DFT results

antiperovskite Na3OCl by HSE06 → calculated E_g 3.6 eV
CuSeO3 (space group C2/m) by HSE06 → calculated E_g 3.3 eV [experiment: CuSeO3 (phase not stated): band gap 3.9 eV]
USrK2Se4 (space group P2/m, #10) by HSE06 → calculated E_g 2.3 eV
Co3BO7P (space group Cm, #8) by HSE06 → calculated E_g 4.6 eV
hexagonal La2O2S (space group P-3m1) by GW (G0W0 from r2SCAN) → calculated E_g 4.7 eV
Mg30CuYO32 (space group P4/mmm, #123) by HSE06 → calculated E_g 3.4 eV
SnSrBr4 (space group P2/m, #10) by HSE06 → calculated E_g 3.3 eV
Pu2LiNaS4 (space group Cmcm, #63) by HSE06 → calculated E_g 2.0 eV
Ga4Ni6Y (space group P-6m2, #187) by r2SCAN → calculated E_g 0.0 eV
PdHf2Ge2 (space group C2/m, #12) by HSE06 → calculated E_g 0.0 eV
C24H24FeN6O2S2 (space group P-1, #2) by HSE06 → calculated E_g 2.2 eV
Zn7Fe (space group Fm-3m, #225) by r2SCAN → calculated E_g 0.0 eV
Pr2Pd2O7 (space group Fd-3m) by HSE06 (remark: 4f levels left out) → calculated E_g 2.1 eV
CsBaAsS4 (space group Pnma) by HSE06 → calculated E_g 2.8 eV [experiment: band gap 2.91 eV (orthorhombic, TlEuPS4 type, powder, 300 K, UV-vis diffuse reflectance)]
Mg3Pd3Ga2 (space group Cmcm) by r2SCAN → calculated E_g 0.0 eV
Y3Sr2Ba4Sb3O18 (space group P1, #1) by HSE06 → calculated E_g 5.7 eV